{"compound": "ordered Mg0.5Zn0.5SnO3", "space_group": "R3", "method": "GW (G₀W₀@PBE)", "calculated smallest direct gap [eV]": 4.007}
{"compound": "graphite (C)", "space_group": "P63/mmc", "system": "-1% biaxial strain in the (0001) plane", "method": "GFN1-xTB (tight binding)", "volume [Å³/atom]": 8.4, "measured": "unstrained C (P63/mmc): volume 8.82 Å³/atom (diffraction)"}